PBEsol gives tetragonal cadmium magnesium zinc telluride Cd2MgZnTe4 in I-4 a volume of 32 Å³/atom. PBE predicts that cubic Tb3Al intermetallic in Pm-3m has a volume of 27 Å³/atom. PBE gives HfTiO4 in I41md a volume of 12 Å³/atom. Measurements on AlTaO4 (C2/m) find a volume of 11.73 Å³/atom (diffraction). PBE gives AlTaO4 in I41md a volume of 11 Å³/atom. MACE-MPA-0+D3(BJ) (machine-learned potential) gives tetragonal barium calcium copper oxide BaCaCu4O4 in I-4m2 a volume of 15 Å³/atom. PBEsol gives tetragonal tantalum titanium carbide Ta2TiC3 in I4/mmm a volume of 11 Å³/atom. When ZnSiO3 (C2/c) is measured, the volume is 11.05 Å³/atom (diffraction). rigid-ion Morse (force field) predicts that monoclinic ZnSiO3 in C2/m (remark: doubtful: it relaxed to a cell whose proportions differ from the given one's by over 8%) has a volume of 11 Å³/atom. Measurements on Bi2Te3 (R-3m) find a volume of 33.87 Å³/atom (diffraction). PBE+D3(BJ) predicts that Bi2Te3 in R-3m has a volume of 34 Å³/atom.